With PET-MAD-S 1.6 (machine-learned potential), we obtain for AgCu2Y3 [P4/mmm, tetragonal] (remark: without LO-TO splitting) an ω_max(Γ) of 158 cm⁻¹.
Calculations on Ca2LiOP [P4/mmm, tetragonal] with DFT (r2SCAN) yield a CBM effective mass of 0.26 m₀.
With HSE12s, we obtain for AlNi [Pmmn, orthorhombic] (remark: without LO-TO splitting) an ω_max(Γ) of 352 cm⁻¹.
With optB86b-vdW, we obtain for Al2NiRh [Pmma, orthorhombic] an atomic volume of 13 Å^3/atom.
With DFT (PBEsol), we obtain for Ge3N8SiSn2 [R3m, rhombohedral] a bulk modulus of 217 GPa.
With HSE06+D3, we obtain for BiF6NO2 [Cmmm, orthorhombic] (at 3 GPa) (remark: without LO-TO splitting) an ω_max(Γ) of 2612 cm⁻¹.
Calculations on Ni3C [R-3c] with MS0 yield an atomic volume of 9 Å^3/atom.
With DFT (PBEsol), we obtain for CdMg2S4Zn [R3m, rhombohedral] a directionally averaged hole effective mass (harmonic mean) of 1.173 m₀, a Hill shear modulus of 44.45 GPa, a Hill-averaged Young's modulus of 113.4 GPa, a second-order elastic constant C11 of 140.5 GPa and a second-order elastic constant C12 of 59.10 GPa.
Calculations on Al4Co2Mn [R-3m, rhombohedral] with hybrid DFT (HSE06) (remark: not the ground state) yield a second-order elastic constant C13 of 63.49 GPa, a second-order elastic constant C33 of 262.6 GPa, a second-order elastic constant C44 of 71.98 GPa, a max. atomic spin moment m_s of 3.811 μB, a Poisson's ratio ν_H in the Hill approximation of 0.245 and a longitudinal wave velocity of the polycrystalline aggregate of 7.053 km/s.
As measured, Y2O3 (Ia-3) has a volume of 15.07 Å³/atom (298 K, diffraction). Calculations on Y2O3 [R-3c] with PET-OMAD-S (machine-learned potential) yield an atomic volume of 14 Å^3/atom.
With PET-OMat-S (machine-learned potential), we obtain for SnSiO4 [P2/c] (remark: without LO-TO splitting) an ω_max(Γ) of 801 cm⁻¹.
With hybrid DFT (HSE06), we obtain for InTa3 [P4/mmm, tetragonal] (+2.4% uniaxial strain along [001]) a calculated band gap of 0.0 eV.
With BLYP, we obtain for B2 InY a density of states within about 0.2 eV of the Fermi energy of 0.622 states/eV per atom, a mean Fermi speed of 4.275 10⁵ m/s, an orientationally averaged unscreened plasma frequency of 3.792 eV and a mean ρ_0 × λ over crystal directions of 20.54 10⁻¹⁶ Ω m².
Calculations on Cd3S2Se4Zn3 [P3m1, trigonal] (-1.6% uniaxial strain along [1-100]) with hybrid DFT (HSE06) yield a calculated band gap of 1.7 eV.
Calculations on CuPt2Si [P4/mmm, tetragonal] (on the lattice of Rh2CuSi) with DFT (PBEsol) yield an ab-plane ρ × λ of 9.085 10⁻¹⁶ Ω m² and a product of resistivity and electron mean free path along the c direction of 8.516 10⁻¹⁶ Ω m².
With DFT (r2SCAN), we obtain for LaO4Ta [I41/a, tetragonal] a lowest zone-centre optic mode frequency (negative when imaginary) of 65.09 cm⁻¹.